## B4 MgSe, Ge incorporated on the Se sublattice, on 1 of 24 sublattice sites
MGGAC results
total spin moment ms of the cell: 1.993 μ_B
maximum local spin moment: 0.627 μ_B

## intermetallic RuAl₂ in I4/mmm, #139, As incorporated on the Ru sublattice, on 1 of 9 sublattice sites
HSE06 results
remark: doubtful: it includes the strain energy of another functional's geometry
substitutional energy: 5.09 eV

## AuCu in I41/amd, (001) surface, 12.0 Å film
rev-vdW-DF2 results
work function φ: 5.17 eV

## CdZnSe2 in R3m, neutral Cd-on-Zn antisite (site 1 of 2), 32-atom cell, from the pure elements
HSE06 results
remark: doubtful: it includes the strain energy of another functional's geometry
defect formation energy: 0.25 eV

## 3R-AgInO₂, Sb incorporated on the In sublattice, 25% Sb substitution
TASK results
calculated largest energy gap near the Fermi level: 1.428 eV
calculated energy gap between occupied and unoccupied states: 1.428 eV
observed: undoped AgInO2 (3-layer polytype, R-3m): band gap 2.05 eV (powder, diffuse reflectance)

## intermetallic CaYPd₄Al₂ in P-6m2, #187, La incorporated on the Y sublattice, on 1 of 4 sublattice sites
PBEsol results
substitutional energy: 0.42 eV

## AgGaTe2 in R3m, Sb substituting for Te (next to 1 Ag and 3 Ga), 1 in 14
r2SCAN-L results
remark: doubtful: it includes the strain energy of another functional's geometry
substitutional energy: 0.06 eV

## Zr6VSb2 in P-62m
PBEsol results
bulk modulus B0: 116 GPa

## intermetallic LaNi₆Cu₆ in C2/m, #12, Co incorporated on the Ni sublattice (12-fold site), on 1 of 12 sublattice sites
HSEsol results
N(E) within ~0.4 eV of EF: 0.265 states/eV per atom
spin polarization near the Fermi level: -2.07 %
maximum local spin moment: 1.862 μ_B

## Hf₃Si (hafnium silicide), (111) film, approximately 7 Å thick, with Nb on the outermost Hf sites
rMGGAC results
calculated electronic band gap: 0.00 eV

## intermetallic W₂Ru₅Cu in Amm2, #38
r2SCAN+SOC results
N(E) within ~0.4 eV of EF: 0.727 states/eV per atom

## RhAsP in P2₁/c, #14
TPSS results
remark: doubtful
conduction-band effective mass: 1.67 m₀